DFT results

Q: What does WC give for the sodium barium phosphide Na4BaP2 (R-3m)?
A: The Debye temperature ΘD from the average sound velocity is 296.5 K.

Task: estimate the DFT (r2SCAN) result for TeS (P1) (-3% biaxial strain in the (001) plane, other dimensions held) (remark: doubtful: it relaxed to a cell whose proportions differ from the given one's by over 8%).
Answer: lowest optical phonon frequency at Γ (imaginary shown as negative) 49.97 cm^-1, orientationally averaged electronic relative permittivity εr,∞ 11.01 and isotropically averaged refractive index n(λ → ∞) 3.318

Task: estimate the DFT-PBEsol result for the Hf-Mn-Rh compound Hf2MnRh (P4/mmm).
Answer: bulk modulus 194 GPa

Q: What does DFT (r2SCAN) give for BaMgIn3 (I-4m2) (-1% biaxial strain in the (001) plane)?
A: The computed bandgap energy is 0.00 eV.

Task: estimate the DFT (r2SCAN) result for Ga2BAlN3As (Pm).
Answer: avg. distance from Ga to its 2 NNs 1.979 Å and avg. distance from B to its 2 NNs 1.579 Å

Q: What does DFT (r2SCAN) give for hafnon (hafnium(IV) silicate) (+3% biaxial strain in the (001) plane)?
A: The ΔE vs. the undeformed cell is 22.89 meV per atom and the average in-plane normal stress (+ tensile, − compressive) is 10.56 GPa.

Task: estimate the PET-OMAD-S (machine-learned potential) result for AgCuSn (I4/mmm).
Answer: bulk modulus 88 GPa

Task: estimate the AM05 result for Ga2Te5 (I4/m) (-1.2% uniaxial strain along [001]).
Answer: computed smallest valence-to-conduction band gap at the same k-point 0.935 eV
As measured, Ga2Te5 (I4/m) has a smallest direct gap of 1.36 eV (film, optical absorption corrected for scattering).

Q: What does DFT (r2SCAN) give for ordered PdSi0.75Ge0.25 (Pm)?
A: The volume is 15.1 Å^3/atom.

Q: What does SevenNet-0 (machine-learned potential) give for Ni3Ag2Bi (P-6m2)?
A: The isotropic shear modulus μ (Hill approximation) is 25.12 GPa, the VRH-averaged elastic modulus E is 69.29 GPa, the C11 is 138.3 GPa, the C12 is 87.66 GPa, the C13 is 64.35 GPa and the C33 is 153.3 GPa.

Q: What does DFT (r2SCAN) give for MoNb6Pd (I4/mmm)?
A: The electronic density of states near the Fermi level (within about 0.2 eV) is 0.732 states/eV per atom.

Q: What does PET-OMat-S (machine-learned potential) give for ordered NaKS0.5Se0.5 (P4mm)?
A: The lowest optical phonon frequency at Γ (imaginary shown as negative) is -85.82 cm^-1.

Q: What does DFT (r2SCAN) give for the Sc-Zr-Ru-Cu compound ScZrRuCu (F-43m) (on the lattice of ScZrRuIr)?
A: The mean NN distance is 2.804 Å and the average distance from the Cu site to its 8 nearest neighbors is 2.804 Å.

Q: What does PET-OMat-S (machine-learned potential) give for the titanium aluminum phosphide Ti6Al2P (P-62m)?
A: The isotropic shear modulus μ (Hill approximation) is 58.49 GPa, the VRH-averaged elastic modulus E is 151.0 GPa, the C11 is 205.3 GPa, the C12 is 64.72 GPa, the C13 is 100.9 GPa and the C33 is 142.0 GPa.

Task: estimate the hybrid DFT (HSE06) result for the zirconium hafnium nickel silicide ZrHfNiSi3 (Amm2).
Answer: lowest optical phonon frequency at Γ (imaginary shown as negative) 107.6 cm^-1

Task: estimate the TPSSh result for zinc aluminate spinel (-2.25% uniaxial strain along [110], other dimensions held).
Answer: computed smallest valence-to-conduction band gap at the same k-point 5.270 eV

Task: estimate the PET-OMat-S (machine-learned potential) result for the Rh-Ni-Al compound RhNi4Al5 (P4/mmm).
Answer: enthalpy of formation -0.73 eV atom⁻¹

Task: estimate the DFT-PBEsol result for Cd3Se2Te (P3m1) (remark: doubtful: the gap is so narrow that the bands may be crossed or inverted).
Answer: computed smallest valence-to-conduction band gap at the same k-point 0.072 eV

Task: estimate the DFT (LDA) result for Ta3Nb3Mo2WMn3 (Imm2) (remark: doubtful: it includes the strain energy of another functional's geometry).
Answer: enthalpy of formation -0.09 eV atom⁻¹

Task: estimate the DFT (r2SCAN) result for VRuIrGa (F-43m) (at 1.5 GPa).
Answer: electronic density of states near the Fermi level (within about 0.2 eV) 0.673 states/eV per atom, average electron speed at the Fermi level 1.795 10⁵ m/s, DOS spin polarization near EF 97.08 % and largest local magnetic moment (spin contribution) 1.076 μB

Task: estimate the DFT-PBEsol result for Be3Zn3SeTe5 (P3m1).
Answer: bulk modulus 57 GPa

Task: estimate the MACE-MPA-0+D3(BJ) (machine-learned potential) result for LuAuOS (Cmme).
Answer: isotropic shear modulus μ (Hill approximation) 38.99 GPa, VRH-averaged elastic modulus E 103.0 GPa, Poisson's ratio from the Hill-averaged bulk and shear moduli 0.321, vL (polycrystal) 3.675 km s⁻¹, polycrystalline shear wave velocity 1.886 km s⁻¹ and Debye temperature ΘD from the average sound velocity 250.1 K

Q: What does DFT-PBEsol give for Hf2N2S (Immm) (-3.6% uniaxial strain along [010]) (remark: doubtful)?
A: The ΔE vs. the undeformed cell is 16.17 meV per atom.

Task: estimate the DFT-PBEsol result for Na4Ba3SrAs4 (P-43m) (remark: doubtful).
Answer: static dielectric constant ε0 11.1

Task: estimate the DFT-PBEsol result for AuAsO2 (P21/m) (+1.6% biaxial strain in the (001) plane).
Answer: ΔE vs. the undeformed cell 1.381 meV per atom and average in-plane normal stress (+ tensile, − compressive) 0.924 GPa

Task: estimate the hybrid DFT (HSE06) result for Ta2TiCN2 (Ama2).
Answer: enthalpy of formation -0.99 eV atom⁻¹

Q: What does vdW-DF3-opt1 give for the strontium palladium oxide Sr2PdO4 (Cmmm) (remark: without LO-TO splitting)?
A: The highest Γ-point phonon frequency is 489 cm^-1.

Task: estimate the Stillinger-Weber (force field) result for Hg3Zn3S4Te2 (Cm).
Answer: volume 25.2 Å^3/atom

Task: estimate the DFT-PBEsol result for the W-Rh compound W3Rh5 (Amm2) (remark: without LO-TO splitting).
Answer: highest Γ-point phonon frequency 249 cm^-1

Task: estimate the hybrid DFT (HSE06) result for Hf2SiGe (Pmn21).
Answer: enthalpy of formation -0.79 eV atom⁻¹

Task: estimate the r²SCAN+SOC result for Ac2SH4 (R-3m).
Answer: hole eff. mass (directional harmonic avg.) 0.441 m_0

Q: What does DFT-PBEsol give for the sodium silver titanium fluoride NaAgTiF6 (P312)?
A: The lowest optical phonon frequency at Γ (imaginary shown as negative) is -30.26 cm^-1, the orientationally averaged electronic relative permittivity εr,∞ is 2.458 and the isotropically averaged refractive index n(λ → ∞) is 1.568.